crystal	symmetry	system	theory	result	measured
RuMo2Se4	P-1	-	r2SCAN+rVV10	lattice contribution to the thermal conductivity at 300 K, maximized over direction (Boltzmann equation, r2SCAN functional) 11.15 W/m-K	-
LuGaO3	P63cm, #185	-	DFT (r2SCAN)	BTE-calculated LTC along the a axis at 300 K using r2SCAN 14.20 W/m-K; κL along b at 300 K (r2SCAN, phonon BTE) 14.20 W/m-K; phonon thermal conductivity along the c axis at 300 K from r2SCAN Boltzmann transport calculations 17.09 W/m-K; Λ at κ_cum/κL = 0.5 (r2SCAN phonon BTE, 300 K) 141.5 nm; isotopically pure average lattice thermal conductivity at 300 K (r2SCAN, BTE) 15.35 W/m-K; four-phonon (4ph) share of scattering among the phonons responsible for heat transport at 300 K from the Peierls–Boltzmann equation in r2SCAN 3.3 %	-
ZnPt3O6	Cmmm, #65	-	r2SCAN+rVV10	BTE-calculated LTC along the a axis at 300 K using r2SCAN 24.43 W/m-K; κL along b at 300 K (r2SCAN, phonon BTE) 18.25 W/m-K; phonon thermal conductivity along the c axis at 300 K from r2SCAN Boltzmann transport calculations 31.38 W/m-K; Λ at κ_cum/κL = 0.5 (r2SCAN phonon BTE, 300 K) 129.5 nm; isotopically pure average lattice thermal conductivity at 300 K (r2SCAN, BTE) 25.10 W/m-K; four-phonon (4ph) share of scattering among the phonons responsible for heat transport at 300 K from the Peierls–Boltzmann equation in r2SCAN 10.3 %	-
CdIn3AsTe4	P1, #1	-	hybrid DFT (HSE06)	HSE06 minimum same-k energy spacing from the lowest conduction band to the next near the conduction band minimum (up to 5 eV) 2.02 eV	-
Cu3SbTe4	I-42m, #121	-	DFT (r2SCAN)	G-modulus 21 GPa; elastic modulus (E) 56 GPa	-
Mg3SeS2	P-3m1, #164	temperature: 300	hybrid DFT (HSE06)	c-axis κl at T = 300 K obtained by solving the BTE at the HSE06 level 4.69 W/m-K	-
LiCaAs	Pnma, #62	-	DFT (r2SCAN)	V/N 20.5 A^3/atom	-
Co	Im-3m	-	Meep, on r2SCAN	wire-grid polarizer extinction ratio at 365 nm 33.8 dB; WGP transmittance at 365 nm 69 %	-
TlSc4Se3	P63/mmc, #194	-	isotropic Eliashberg theory in r2SCAN	superconducting transition temperature from isotropic Eliashberg theory 2.4 K	-
Cu2ZnSiSe3S	Cm, #8	-	hybrid DFT (HSE06)	net magnetic moment μ 0.00 μB/atom	-
Sr3W2O9	C2/c, #15	-	Boltzmann equation in r2SCAN	fractional contribution of intermode tunnelling to κph at T = 300 K from the phonon Boltzmann equation in r2SCAN 38.93 %; maximum-to-minimum directional phonon thermal conductivity ratio at 300 K from the r²SCAN functional 1.87; κ_lat along the lowest-conductivity axis (T = 300 K, r²SCAN) 1.09 W/m-K; mean relative phonon linewidth at 300 K (r2SCAN) 4.3 %; average lattice thermal conductivity at 300 K from the Boltzmann transport equation with r2SCAN 1.65 W/m-K	-
sodium triniobate	P21/c, #14	-	hybrid DFT (HSE06)	formation energy per atom -2.69 eV per atom	-
Li4NiAl4Si4	P-43m, #215	-	DFT (r2SCAN)	crystallographic density Dx 2.49 g/cc; decomposition energy ΔEd (compound minus competing phases) 130 meV/atom; E_coh 3.58 eV per atom; D(EF) 0.17 per eV per atom	-
PtIn6Ge2O9	Fm-3m	-	DFT (r2SCAN)	formation energy per atom -1.62 eV per atom	-
Mg2GaSbO6	R3, #146	-	an optimally tuned hybrid with spin-orbit coupling	calculated band gap 6.15 eV	-
NaInW2O8	P2/c	-	DFT (r2SCAN)	V/N 12.3 A^3/atom	volume 12.27 Å³/atom (diffraction)